crystal, symmetry, system, method, remark, result, expt.
titanium oxide TiO2, "P4_2/nmc, tetragonal", under an applied pressure of 8 GPa, PET-MAD-S 1.6 (machine-learned potential), without LO-TO splitting, highest phonon wavenumber at q = 0 (without LO–TO splitting) 708 1/cm, "TiO2 (rutile, P42/mnm) at ambient pressure: highest zone-centre phonon 826 cm⁻¹ (Raman-active B2g mode)"
H2SO3, "P1, triclinic", with the lattice vectors of H2SeO3, PBEsol+D3(BJ), -, calculated Eg^dir 5.455 eV, -
Sn2GeC, "P-4m2, tetragonal", under an applied pressure of 6 GPa, PBE, -, N(E) within ~0.2 eV of EF 0.165 states/eV per atom; average Fermi velocity 3.889 10⁵ m/s, -
PbGeAs2, -, two-dimensional crystal, PBEsol, doubtful: the result may have an error that comes from the set-up or the analysis, average in-plane Young's modulus Y2D 53.44 N/m, -
fluorite-type BiO2, -, -, WC, -, N(E) within ~0.4 eV of EF 0.567 states/eV per atom, -
cubic BaZrO3, Pm-3m, -2.4% uniaxial strain along [001], MACE-MPA-0 (machine-learned potential), -, V/N 15 Å³/atom, unstrained BaZrO3 (Pm-3m): volume 14.73 Å³/atom (diffraction)
cubic MgRbF3, -, -, GW (G₀W₀@LDA), -, calculated E_gap 11.1 eV, -
intermetallic CoAuCu, "P3m1, trigonal", under an applied pressure of 7.5 GPa, PBE, -, lattice parameter along the a axis 2.702 Å; c 12.71 Å; density 13.20 g/cm^3; avg. NN distance rNN 2.552 Å; minimum first-shell coordination distance d_min of Cu 2.476 Å; distance from Cu to its farthest first-shell neighbor 2.716 Å, -
LiLaVAs2, Pmmm, spins ferromagnetic, WC, -, N(E) within ~0.4 eV of EF 0.617 states/eV per atom; spin polarisation of the electronic states near the Fermi level 23.10 %; maximum atom-resolved spin moment 1.754 μ_B, -
aluminum oxide Al2O3, "R-3, rhombohedral", "+3% shear, axes [1-100] and [0001]", rigid-ion Morse (force field), -, strain energy Es 2.317 meV atom⁻¹; shear stress 2.860 GPa, -
bismuth selenide Bi2Se3, "Pnma, orthorhombic", "(010) biaxial strain, ε = -3%", HSEsol, -, calculated E_gap 1.1 eV, "unstrained Bi2Se3 (tetradymite type, R-3m): band gap 0.28 eV"
α-NbBiO4, -, -, PBEsol, -, calculated E_gap 3.0 eV, "band gap 3.08 eV (powder, diffuse reflectance)"
GaAlN2, P3m1, -, HSE06@PBE, -, calculated E_gap 4.2 eV, -
sodium lanthanum sulfide NaLaS2, "R-3m, rhombohedral", -, HSE06, -, calculated Eg^dir 3.879 eV, -
intermetallic TiWAl2, "P4/mmm, tetragonal", -, PET-OMat-S (machine-learned potential), -, c11 277.8 GPa; c12 73.36 GPa; c13 101.5 GPa; c33 238.4 GPa; c44 92.98 GPa, -
cadmium zinc oxide CdZn3O4, "Amm2, orthorhombic", "ε_biax = +4.5% in the (001) plane, all other strains zero", PBE, -, avg. NN distance rNN 2.084 Å; minimum first-shell coordination distance d_min of Zn 2.028 Å; distance from Zn to its farthest first-shell neighbor 2.136 Å, -